Calculated properties

DFT (r2SCAN) run on ScPtSn [Pnma] finished: V/N = 19.9 Å³/atom; vs measured: ScPtSn (P-62c): volume 19.13 Å³/atom (diffraction)
HSEsol run on K3Se2Cl [#189] finished: computed Eg^dir = 1.91 eV, crystal density = 2.55 g cm⁻³, E_hull (compound itself excluded from the hull) = 68 meV atom⁻¹
HSE06, on r2SCAN+rVV10's cells run on TlAuCl4 [C2/c] finished: HSE06 bandgap pressure coefficient dE_g/dP = -202.5 meV per GPa
DFT (r2SCAN) run on Li8Co3S8 [R3m] (remark: the magnetic order is undecided) finished: largest site-resolved magnetic moment = 2.37 μ_B, saturation magnetization = 0.00 T, magnitude of the spin polarisation P at the Fermi energy = 0.0 %, E(lowest non-FM order) − E(FM) = -96 meV per magnetic atom
DFT (r2SCAN) run on LiCuP2N4 [I-4] finished: E_form = -0.62 eV atom⁻¹
DFT (PBE) run on CaReB4 [#65] finished: bulk modulus B = 202 GPa
an optimally tuned hybrid (PBE-based) run on KSr2I4Br [#140] finished: tuned short-range exact-exchange mixing parameter = 48.4 %, spread of the Wannier function used for tuning = 2.41 Å²
hybrid DFT (HSE06) run on barium yttrium oxide [#62] finished: computed Eg^dir = 4.84 eV